crystal & space group & system & experiment & theory & remark & volume [Å³/atom] \\
\hline
Au5Ag2 & R-3m & - & - & PET-OMAD-S (machine-learned potential) & - & 17 \\
ScCu4In3O8 & C2/m & -1.6% equibiaxial strain in (001) & - & MACE-MPA-0 (machine-learned potential) & - & 14 \\
TaNb3N4 & Pmm2 & external pressure of 1.5 GPa & - & PET-OMAD-S (machine-learned potential) & - & 11 \\
zinc-blende InP & F-43m & - & volume 25.27 Å³/atom (diffraction) & PET-OMat-S+D3(BJ) (machine-learned potential) & - & 26 \\
BiAs & R3m & - & - & BLYP & doubtful: it relaxed to a cell whose proportions differ from the given one's by over 8% & 34 \\
In2NSb & P4/mmm & - & - & DFT-PBE & - & 23 \\
AgCoNiAl3 & P3m1 & - & - & PET-OMat-S (machine-learned potential) & - & 13 \\
Ni3Ag3Sn2 & Pmm2 & -1% equibiaxial strain in (010) & - & DFT-PBEsol & - & 15 \\
MnCo7 & P4/mmm & +4.5% uniaxial strain parallel to [100] & - & PET-OMat-S (machine-learned potential) & - & 11 \\
TiV2NbSi8 & Pmm2 & +1% equibiaxial strain in (001) & - & DFT-PBE & - & 14 \\
RuNbO4 & Cmmm & - & - & DFT (r2SCAN) & - & 11 \\
BiPO4 & Cmcm & +0.75% equibiaxial strain in (010) & unstrained BiPO4 (P21/m): volume 13.44 Å³/atom (diffraction) & DFT-PBEsol & - & 13 \\